SevenNet-0 (machine-learned potential) run on Zr2CoSi3 (P6_3/mmc, #194) finished: wavenumber of the lowest-lying optical phonon at the Brillouin zone centre (negative if imaginary) = 102.2 cm-1
DFT-PBEsol run on RbKNaAgF6 (F-43m, #216) finished: calculated band gap = 0.00 eV
PBEsol+SOC run on B19 TiAu finished: calculated band gap = 0.00 eV
rVV10 run on V2TiWS8 (Pmm2, #25) finished: bulk modulus = 52 GPa
PET-OMat-S (machine-learned potential) run on W5Ta4Co (P4/mmm, #123) finished: C44 = 66.42 GPa, νH = 0.367, vL (polycrystal) = 4.404 km/s, vt (polycrystal) = 2.016 km/s, Debye temperature from elastic constants = 266.2 K
rMS-RPBEl run on Sc9Al3O2 (P-3m1, #164) (remark: doubtful: it includes the strain energy of another functional's geometry) finished: heat of formation = -1.03 eV atom⁻¹
DFT (r2SCAN) run on ordered Fe3Al2.5Ga1.5 (Pm, #6) (remark: doubtful) finished: density of states N(E) averaged over approximately EF ± 0.4 eV = 0.470 states/eV per atom, electron spin polarization in an energy window around EF = -27.71 %, largest local spin magnetic moment μ_spin = 2.670 μ_B
DFT (LDA) run on TiV2CrC4 (R3m, #160), constrained to the ZrV2CrC4 lattice finished: density of states N(E) averaged over approximately EF ± 0.2 eV = 0.618 states/eV per atom, electron spin polarization in an energy window around EF = 15.19 %, largest local spin magnetic moment μ_spin = 0.987 μ_B
GFN1-xTB (tight binding) run on Pb5MgSe3Te3 (P3m1, #156), (11-20) plane strained biaxially by -1.5% finished: mean atomic volume = 26.7 Å^3/atom
DFT (LDA) run on La4MnPdN4 (Cmmm, #65) finished: total magnetic moment per atom = 0.34 Bohr magnetons per atom
DFT-PBEsol run on K2Cd2STeSe (Cm), +1.5% biaxial strain in the (001) plane finished: mean atomic volume = 31.3 Å^3/atom
DFT (r2SCAN) run on Rh4Pd5 (I4/mmm, #139) finished: volumetric mass density = 12.07 g/cm^3, ⟨dNN⟩ = 2.715 Å, unit-cell parameter a = 8.205 Å, c lattice constant = 3.856 Å, mean distance between the palladium site and the 12 closest atoms = 2.735 Å
DFT (r2SCAN) run on LiO3 (Imm2, #44), +1.2% shear deformation between [010] and [100] finished: density of states N(E) averaged over approximately EF ± 0.2 eV = 0.188 states/eV per atom, ⟨vF⟩ = 3.548 10⁵ m/s, E(ε) − E(0) = 0.153 meV/atom, σ_shear = 0.428 GPa
SOGGA run on MgSn4Se5 (I4/m, #87) finished: G_Hill = 27.49 GPa, modulus of elasticity (Hill average) = 70.88 GPa, C11 = 126.7 GPa, C12 = 32.42 GPa, C13 = 13.28 GPa, C33 = 133.5 GPa
DFT (r2SCAN) run on KAgCl3 (R-3c, #167), (0001) plane strained biaxially by +1.6% finished: unit-cell parameter a = 7.274 Å, c lattice constant = 16.93 Å, volumetric mass density = 3.252 g/cm^3, ⟨dNN⟩ = 2.702 Å, shortest Ag–neighbor distance in the first coordination shell = 2.552 Å, maximum first-shell bond length around silver = 2.552 Å
N12 run on In2Ga4Te3S3 (Cm, #8) finished: electron band mass = 0.24 m_e
SCAN run on ZrTa2Fe3 (P4/mmm) finished: total magnetic moment per atom = 0.38 Bohr magnetons per atom
DFT (r2SCAN) run on MoPt5Cu4 (P4/mmm), -2% biaxial strain in the (001) plane finished: calculated band gap = 0.00 eV
HSE06+D3 run on C4H5F3O3 (P-1, #2), P = 1.5 GPa finished: unit-cell parameter a = 5.746 Å, lattice constant b = 5.795 Å, c lattice constant = 9.141 Å, volumetric mass density = 1.973 g/cm^3, ⟨dNN⟩ = 1.168 Å, shortest C–neighbor distance in the first coordination shell = 1.085 Å [experimental value: C4H5F3O3 (P-1): a = 5.863, b = 5.987, c = 9.609 Å (single crystal, 100 K, single-crystal X-ray diffraction, on the paper's own axes)]
vdW-DF-cx run on Mn5Tl2Al (I4/mmm) (remark: not the ground state) finished: total magnetic moment per atom = 1.28 Bohr magnetons per atom
DFT (r2SCAN) run on SrCaCu4O6 (P21/m) finished: volumetric mass density = 5.041 g/cm^3, ⟨dNN⟩ = 1.929 Å, unit-cell parameter a = 3.593 Å, lattice angle β of the conventional cell = 91.67 °, mean distance between the strontium site and the 6 closest atoms = 2.526 Å
optB88-vdW+U run on C6H14Fe2N4O4Se2 (P-1, #2) (remark: doubtful) finished: electron band mass = 8.63 m_e
DFT (r2SCAN) run on CsHgScCl6 (P312, #149) finished: heat of formation = -1.85 eV atom⁻¹
HISS run on W2Pt4Ni3 (C2/m, #12), under uniaxial strain of -1.2% in the [100] direction finished: calculated band gap = 0.00 eV
MVS run on AuSbSn (R-3m) finished: density of states N(E) averaged over approximately EF ± 0.2 eV = 0.358 states/eV per atom
DFT (r2SCAN) run on Hf3Te2Se (R32, #155) finished: mean atomic volume = 22.1 Å^3/atom
MACE-MPA-0 (machine-learned potential) run on ordered YAuSi0.25Ge0.75 (Cm, #8), (010) plane strained biaxially by -1.2% finished: E(ε) − E(0) = 2.698 meV/atom, half-trace of the in-plane stress tensor (compression negative) = -1.734 GPa
DFT-PBEsol run on Sb7O5F11 (C2), at 5 GPa (remark: doubtful) finished: electron band mass = 1.18 m_e
r2SCANh run on 2H-ZnSe, under uniaxial strain of +1.5% in the [11-20] direction finished: calculated lowest direct bandgap = 2.392 eV [experimental value: unstrained ZnSe (wurtzite, P63mc): band gap 2.8 eV (0 K, direct)]
MACE-MPA-0 (machine-learned potential) run on Sc4SnBiTe2 (P2/m, #10) finished: heat of formation = -0.91 eV atom⁻¹
hybrid DFT (HSE06) run on FeRuPt4Ni4 (P4mm, #99), (110) plane strained biaxially by +0.75% finished: total magnetic moment per atom = 0.95 Bohr magnetons per atom
hybrid DFT (HSE06) run on Sn4SiCGe4 (P1, #1), (001) plane strained biaxially by +1% finished: calculated band gap = 0.26 eV